First-principles data

formula & space group & system & expt. & theory & remark & result \\
\hline
Ba2 S3 Zn1 & Pnma, No. 62 & - & band gap 3.18 eV (powder, optical absorption spectrum) & HISS & - & calculated band gap E_g 3.3 eV \\
La1 O6 Ru1 Sb1 & P312, No. 149 & - & - & optPBE-vdW & - & elastic stiffness constant C44 55.26 GPa; largest atomic spin magnetic moment 1.461 Bohr magnetons; Poisson's ratio (Voigt–Reuss–Hill average) 0.333; longitudinal sound velocity v_l (polycrystalline) 5.802 km/s; transverse acoustic velocity v_T in polycrystalline form 2.903 km/s; elastic-constant Debye temperature T_D 400.1 K \\
Cd3 S1 Te4 Zn2 & Cm, No. 8 & - & - & DFT (r2SCAN) & - & harmonic average of the effective mass of holes over crystal directions 0.244 m₀ \\
YCo & Cmcm & -1% uniaxial strain along [100] & - & WC & - & D(E) averaged from about 0.2 eV below to about 0.2 eV above E_F 0.924 states/eV per atom; average band velocity magnitude at E_F 1.745 10⁵ m/s; strain energy E_s 0.231 meV per atom; σ (uniaxial, tension positive) -0.533 GPa \\
K2PtCl6 (potassium chloroplatinate) & P4/mnc, No. 128 & - & K2PtCl6 (Fm-3m): density 3.5 g/cm³ & DFT-PBEsol & - & theoretical density 3.517 g/cm^3; mean nearest-neighbour (NN) spacing 2.533 Å; a-axis length 6.820 Å; c-axis length 9.868 Å; first-shell ⟨d⟩ at the Cl site 2.318 Å \\
Cd3 S1 Se3 Sn2 Te1 & Cm, No. 8 & - & - & BEEF-vdW & - & calculated band gap E_g 1.0 eV \\
Ga3 Rh4 Zr1 & R-3m, No. 166 & +2% biaxial strain in the (0001) plane & - & DFT-PBEsol & - & D(E) averaged from about 0.2 eV below to about 0.2 eV above E_F 0.604 states/eV per atom; strain energy E_s 10.47 meV per atom; average in-plane normal stress (+ tensile, − compressive) 6.022 GPa \\
Zr2Pt2GaAl & P-6m2 & +4.5% shear strain between [1-100] and [0001] & - & PET-OMat-S (machine-learned potential) & - & strain energy E_s 4.019 meV per atom; shear stress 1.671 GPa \\
Sn2NbSe5S & Cm & - & - & r2SCAN+D3(BJ) & - & mean distance between the niobium site and the 6 closest atoms 2.575 Å \\
Li2SnO3 & Cmc21 & - & - & DFT-PBEsol & - & ΔH_f -1.8 eV atom⁻¹ \\
Cr1 Cu2 Ge1 Se4 & I-42m, No. 121 & - & - & DFT (r2SCAN) & - & volume 22 Å³ per atom \\
Pt1 Ru5 W2 & Amm2, No. 38 & - & - & DFT (LDA) & - & volume 14 Å³ per atom \\
Se1 Sr2 Te1 & P4/nmm, No. 129 & - & - & DFT (r2SCAN) & - & harmonic average of the effective mass of holes over crystal directions 0.692 m₀ \\
VTa5C6 & C2/m & on the lattice of VZr5C6 & - & BEEF-vdW & - & D(E) averaged from about 0.4 eV below to about 0.4 eV above E_F 0.468 states/eV per atom \\
Ga4 In1 P4 Sb1 & Imm2, No. 44 & -1% biaxial strain in the (001) plane & - & hybrid DFT (HSE06) & - & calculated lowest direct bandgap 0.887 eV; strain energy E_s 1.907 meV per atom; average in-plane normal stress (+ tensile, − compressive) -1.286 GPa \\
IrCoPbO6 & P312 & - & - & MACE-MPA-0 (machine-learned potential) & - & volume 13 Å³ per atom \\
ZrTiSnS6 & R3 & +2% biaxial strain in the (0001) plane & - & PET-MAD-S 1.6+D3(BJ) (machine-learned potential) & - & volume 22 Å³ per atom \\
HfTiTe4 & P2/m & - & - & r2SCAN+D3(BJ) & - & D(E) averaged from about 0.4 eV below to about 0.4 eV above E_F 0.381 states/eV per atom \\
Ga1 Hg2 Li1 Te4 & I-4, No. 82 & - & - & DFT-PBEsol & without LO-TO splitting & highest optical phonon frequency at Γ 345 cm⁻¹ \\
Al1 In1 S2 & I-42d, No. 122 & - & - & hybrid DFT (HSE06) & doubtful: it includes the strain energy of another functional's geometry & total energy with respect to the I4/mcm structure 120.0 meV per atom \\
Ag2 Be1 S4 Si1 & C2, No. 5 & C2 order & - & DFT (r2SCAN) & - & calculated band gap E_g 1.6 eV \\
CaZn2O3 & Immm & - & - & DSH & - & calculated band gap E_g 4.2 eV \\
Li2 Sb4 Sr3 Zn2 & P-3m1, No. 164 & - & - & SOGGA & - & ΔH_f -0.7 eV atom⁻¹ \\
tetragonal dichromium boride & - & at 1.5 GPa & - & LDA (VWN) & - & D(E) averaged from about 0.2 eV below to about 0.2 eV above E_F 0.892 states/eV per atom \\